Calculated properties

Crystal	Symmetry	System	Method	Remark	Result	measured
chalcopyrite MgGeSb2 (103)	-	-	r2SCAN+rVV10	-	surface energy per unit area 0.66 J/m^2	-
intermetallic TaW4	I4/m, No. 87	-	r2SCAN	-	density ρ 18.74 g/cm³; ΔE vs. competing phases 3 meV atom⁻¹; cohesive energy per atom 8.05 eV/atom; DOS(EF) 0.35 per eV per atom	-
Zn5O2F6	P4332, No. 212	ion: Mn2+	r2SCAN+U, scaled to measurement	-	Mn²⁺ luminescence energy from r2SCAN+U 2.51 eV	-
CaAu3Cd2	P63/mmc	(0001) surface, another cut	r2SCAN	-	surface energy per unit area 0.72 J/m^2	-
Cd4Te2SeS	I-42m, No. 121	point defect N_{Te}	the study of a defect (r2SCAN+rVV10, against HSE06's band edges)	-	defect formation energy (DFE) with EF at the center of the band gap, under defect-favoring growth conditions 2.78 eV	-
thorium aluminum germanide ThAl2Ge2	P-3m1, No. 164	-	r2SCAN	-	magnetic moment per atom 0.00 μB per atom	-
Sr16AuZr7O30(O2)	P1	-	r2SCAN0	-	atomic volume 15.3 Å^3/atom	-
yttrium indium selenide YInSe2	R-3m, No. 166	-	r2SCAN	-	compression modulus 41 GPa	-
Zr8O2N	P-3m1	-	r2SCAN	-	atomic volume 18.6 Å^3/atom	-
ScRu3Al2	Cmmm	-	r2SCAN	-	heat of formation -0.65 eV/atom	-
indium gallium nitride In15GaN16	P3m1, No. 156	-	r2SCAN+rVV10	-	atomic volume 15.2 Å^3/atom	-
cobalt nickel antimonide CoNiSb	F-43m, No. 216	elements: metals	r2SCAN	-	formation energy of the most stable exchange antisite pair 0.24 eV	-
La6NiCu2Ge3	P21/m	-	r2SCAN	-	density ρ 6.57 g/cm³; ΔE vs. competing phases 74 meV atom⁻¹; cohesive energy per atom 4.56 eV/atom; DOS(EF) 0.66 per eV per atom	-
Sr2BiAlO6	P21/c	(110) surface	r2SCAN	-	surface energy per unit area 0.89 J/m^2	-
titanium telluride TiTe	P-6m2, No. 187	-	PBEsol	-	magnetic moment per atom 0.00 μB per atom	-
nickel iron oxide NiFe5O9	P-1, No. 2	-	r2SCAN+U	-	atomic volume 10.0 Å^3/atom	-
intermetallic MgNi2Ga	Fm-3m, No. 225	compare: mixture	LDA	-	theoretical LDA band gap 0.00 eV	-
MnCoNiGe	P21/m	-	r2SCAN	-	compression modulus 155 GPa	-
lanthanum rhodium selenide LaRhSe3	Pnma, No. 62	-	DD-RSH-CAM with spin-orbit coupling	-	theoretical DD-RSH-CAM minimum direct gap minus fundamental gap 0.00 eV	-
Be2NF	P-4m2, No. 115	-	r2SCAN+rVV10	-	atomic volume 7.8 Å^3/atom	-
SrPdO3	Pnma	-	r2SCAN+rVV10	-	shear modulus 67 GPa; Young's modulus of elasticity 173 GPa	-
palladium selenide Pd15Se2	P-4m2, No. 115	-	r2SCAN	the magnetic order is undecided	magnetic moment per atom 0.21 μB per atom	-
α-GaPO4	-	-	HSE06	-	heat of formation -2.25 eV/atom	formation enthalpy = -1413 kJ/mol (trigonal)
bismuth sulfide Bi2S3	Fddd, No. 70	-	r2SCAN+rVV10	-	compression modulus 31 GPa	Bi2S3 (Pnma): bulk modulus = 38.9 GPa (powder, pressure-volume equation of state)